Task: estimate the PBEsol result for Mg6S3OSe2 (space group No. 1).
Answer: longitudinal speed of sound in a polycrystal 5.594 km/s, transverse speed of sound in a polycrystal 2.626 km/s and elastic Debye temperature 317.4 K

Task: estimate the r2SCAN result for SrMgAg2Zn2 (space group No. 164).
Answer: volume 21.7 Å³/atom

Q: What does r2SCAN give for Nb4WCr (space group No. 123)?
A: The density of states within about 0.2 eV of the Fermi level is 1.050 states/eV per atom.

Task: estimate the PBEsol result for MgZn3Te4 (space group No. 115).
Answer: volume 29.2 Å³/atom

Task: estimate the HSE06 result for KRbNaBiF6 (space group F-43m).
Answer: lowest optical phonon at the zone centre (negative if imaginary) -86.37 cm⁻¹

Task: estimate the PBEsol result for SrPtH2 (space group No. 166).
Answer: elastic constant C13 33.89 GPa, elastic constant C33 53.47 GPa, elastic constant C44 12.78 GPa, Poisson's ratio (Hill average) 0.347, longitudinal speed of sound in a polycrystal 2.962 km/s and transverse speed of sound in a polycrystal 1.432 km/s

Task: estimate the r2SCAN result for RbKBr2F2 (space group Cmcm) (+1.5% biaxial strain in the (100) plane).
Answer: lattice constant a 5.533 Å, lattice constant b 19.81 Å, lattice constant c 5.672 Å, density 3.445 g/cm³, mean distance to the nearest neighbour 2.535 Å and shortest distance from F to its first shell of neighbours 2.478 Å

Task: estimate the r2SCAN result for Ga7N2P2As3 (space group No. 160) ((0001) plane strained biaxially by +0.75%).
Answer: lattice constant a 3.779 Å, lattice constant c 64.14 Å, density 5.042 g/cm³, mean distance to the nearest neighbour 2.220 Å, shortest distance from Ga to its first shell of neighbours 1.942 Å and longest distance from Ga to its first shell of neighbours 2.438 Å

Q: What does rVV10 give for S (space group No. 67) (under 0.5 GPa) (remark: without LO-TO splitting)?
A: The top optical phonon is 702 cm-1.
Experimentally, S (orthorhombic S8, Fddd) at ambient pressure has a highest zone-centre phonon of 470 cm⁻¹ (powder, Raman).

Q: What does HSE06 give for SrTiPt2Ga (space group I-4m2) (-1% biaxial strain in the (001) plane)?
A: The lowest optical phonon at the zone centre (negative if imaginary) is 93.21 cm⁻¹.

Q: What does B3LYP+SOC give for Lu2O3 (space group No. 62) (in the Y2O3 lattice)?
A: The theoretical band gap is 5.01 eV.
When unstrained Lu2O3 (cubic, Ia-3) is measured, the band gap is 5.8 eV.

Q: What does PBEsol give for ScNbCo4 (space group No. 216) ((110) plane strained biaxially by +2%)?
A: The volume is 12.8 Å³/atom.

Task: estimate the MACE-MPA-0 (machine-learned potential) result for Ba2HfOS3 (space group No. 71) (remark: without LO-TO splitting).
Answer: top optical phonon 280 cm-1

Q: What does r2SCAN give for Ti2NbMoN4 (space group No. 187)?
A: The phonon-limited resistivity at 300 K is 74.2 μΩ cm.

Q: What does PBEsol give for Ti2PtAg (space group P4/mmm)?
A: The theoretical band gap is 0.00 eV.

Task: estimate the HSE06+D3 result for ε-InSe (space group No. 187) (+1% uniaxial strain parallel to [11-20]) (remark: without LO-TO splitting).
Answer: top optical phonon 228 cm-1
Measurements on unstrained InSe (P-6m2) find a highest zone-centre phonon of 226 cm⁻¹ (Raman scattering).

Q: What does HSE06 give for Li2InAlSeS3 (space group No. 1) (+1.6% (001) biaxial strain, out-of-plane dimension fixed)?
A: The theoretical smallest direct gap is 3.688 eV, the energy relative to the unstrained cell is 2.943 meV/atom and the mean in-plane stress, positive in tension is 1.288 GPa.

Task: estimate the PBEsol result for Sc2SbTe (space group No. 187).
Answer: elastic constant C13 54.43 GPa, elastic constant C33 121.5 GPa, elastic constant C44 65.75 GPa, Drude plasma energy (mean over directions) 3.289 eV, Drude plasma energy (in the basal plane) 3.094 eV and Drude plasma energy (along c) 3.647 eV

Task: estimate the HSE06 result for GaAlIn2Sb4 (space group Cm).
Answer: energy of formation -0.24 eV/atom

Q: What does rVV10 give for AsSbSeTe2 (space group C2/m) (remark: doubtful: the gap is so narrow that the bands may be crossed or inverted)?
A: The theoretical band gap is 0.03 eV.

Task: estimate the LDA result for Sc3CoNiZn (space group No. 139) (remark: doubtful: it includes the strain energy of another functional's geometry).
Answer: energy of mixing from Sc3Co2Zn and Sc3Ni2Zn in the P4/mmm structure 1.245 meV/atom

Q: What does r2SCAN give for MgLu3O (space group No. 221) ((111) plane strained biaxially by +1%) (remark: without LO-TO splitting)?
A: The top optical phonon is 354 cm-1.

Task: estimate the SCAN result for PbB2Se2S2 (space group No. 5).
Answer: theoretical band gap 2.30 eV

Q: What does PET-OMat-S (machine-learned potential) give for CdAs2 (space group I4122)?
A: The volume is 26.6 Å³/atom.